Simulation summary

At the PBEsol level, Nb1 O5 V1 [Pmn2_1, No. 31] (biaxially strained by +0.8% in the (001) plane) (remark: without LO-TO splitting) shows a highest phonon wavenumber at q = 0 (without LO–TO splitting) of 970 cm⁻¹.
Experimentally, unstrained NbS2 (2H, P63/mmc) has a band gap of 0 eV (a metal, no gap). At the r²SCAN+D3(BJ) level, 3R-NbS2 [R3m] (+1% biaxial strain in the (0001) plane, other dimensions held) shows a theoretical bandgap of 0.0 eV.
At the PET-OMAD-S (machine-learned potential) level, As4 Be1 Cd1 Sn2 [I-4, No. 82] shows a bulk modulus B0 of 58 GPa.
At the PBE0 level, Cu1 Hg1 Na1 S4 Sn1 [I-4, No. 82] shows a mean atomic volume of 24 A^3/atom.
According to HSE06, ZrCoNiSi2 [I-4m2] has a theoretical bandgap of 0.0 eV.
At the HSE06 level, Ge1 Si2 Sn3 [Imm2, No. 44] (biaxially strained by -0.5% in the (001) plane) shows a theoretical lowest direct band-gap energy E_dir of 0.935 eV, an energy relative to the unstrained structure of 0.527 meV atom⁻¹ and a ⟨σ∥⟩ (tension positive) of -0.591 GPa.
At the HSE06 level, Cl4 Cu1 In2 [C2/m, No. 12] shows a density of states N(E) averaged over approximately EF ± 0.2 eV of 0.264 states/eV per atom.
At the HSEsol level, C4 Ta2 Ti1 V1 [P2/m, No. 10] shows a density of states N(E) averaged over approximately EF ± 0.2 eV of 0.302 states/eV per atom.
At the BEEF-vdW level, Co1 Ge1 Ti1 [P-62m, No. 189] (biaxially strained by +1.2% in the (0001) plane) shows a magnetization M of 0.2 μB/atom.
At the PBEsol level, Ca2 Mg1 Ru2 [Immm, No. 71] shows a bulk modulus B0 of 76 GPa.
According to vdW-DF3-opt2, Nb1 Ti1 V1 W1 [F-43m, No. 216] (biaxially strained by -1.5% in the (001) plane) has a density of states N(E) averaged over approximately EF ± 0.2 eV of 1.618 states/eV per atom, an avg. Fermi velocity vF of 3.913 10⁵ m/s, an energy relative to the unstrained structure of 5.733 meV atom⁻¹ and a ⟨σ∥⟩ (tension positive) of -4.031 GPa.
At the r2SCAN level, ordered YSb0.5As0.5 [P4/mmm, No. 123] shows a transverse sound velocity vt of the polycrystalline aggregate of 2.881 km/s and a θD^el of 315.2 K.
According to PBEsol, Hg2 Li2 P1 Sb1 [R3m, No. 160] (uniaxial strain ε = -1% along [1-100]) has a mean atomic volume of 21 A^3/atom.
At the r2SCAN level, BeCu2SnTe4 [I-42m] shows a lattice parameter along the a axis of 5.985 Å, a lattice parameter c of 12.07 Å, a density ρ of 5.878 g/cm^3, an average distance from each atom to its closest neighbor of 2.542 Å and a mean bond length at the Cu site for 4-fold coordination of 2.565 Å.
At the PET-MAD-S 1.6 (machine-learned potential) level, Cd1 H6 Ir1 K1 [F-43m, No. 216] (remark: without LO-TO splitting) shows a highest phonon wavenumber at q = 0 (without LO–TO splitting) of 2029 cm⁻¹.
At the RS-DDH level, Cl4 Cs2 I2 Te1 [I4/mmm, No. 139] shows a theoretical bandgap of 3.0 eV.
According to HSE06, Ga1 Pt2 Zr1 [P6_3/mmc, No. 194] has a min. optical phonon freq. at Γ (imag. as negative) of 63.31 cm⁻¹.
According to r2SCAN, Cl1 O2 Rb1 [Cmcm, No. 63] (biaxially strained by -0.5% in the (001) plane) has a static dielectric constant ε0 of 5.
According to r2SCAN, Hf2Nb2VN5 [P3m1] has a basal-plane resistivity due to electron-phonon scattering at room temperature of 32.01 μΩ-cm, a phonon resistivity ρph parallel to c at room temperature of 318.8 μΩ-cm, a λ of 0.442 and a mean free path le of conduction electrons at room temperature of 5.626 nm.
At the PBEsol level, H1 Na2 Rb1 Te1 [P4/mmm, No. 123] shows a theoretical bandgap of 1.8 eV.
According to r2SCAN, Co1 Cu10 Pt1 [C2/m, No. 12] has a lattice parameter along the a axis of 7.319 Å, a b of 7.239 Å, a lattice parameter c of 5.676 Å, a density ρ of 10.37 g/cm^3, an average distance from each atom to its closest neighbor of 2.523 Å and a conventional unit-cell parameter β of 108.7 °.
Measurements on ZrO2 (tetragonal, P42/nmc) find a smallest direct gap of 5.87 eV (film, nanostructure, 5 nm layers in Al2O3 nanolaminate, Al2O3 absorption subtracted, optical transmission and reflection). At the HSE12 level, ZrO2 [P42/nmc] shows a theoretical lowest direct band-gap energy E_dir of 6.323 eV.
In the lab, In0.25Ga0.75N (alloy, P63mc) shows a band gap of 2.55 eV (film, 105 nm, 295 K, optical transmission). At the DD-r²SCANH level, ordered In0.25Ga0.75N [Amm2, No. 38] (biaxially strained by -1% in the (001) plane) shows a theoretical lowest direct band-gap energy E_dir of 2.081 eV.
At the DD-r²SCANH level, ordered Sc0.5Ga0.5N [P3m1, No. 156] (uniaxial strain ε = -3% along [1-100]) shows a theoretical lowest direct band-gap energy E_dir of 3.657 eV.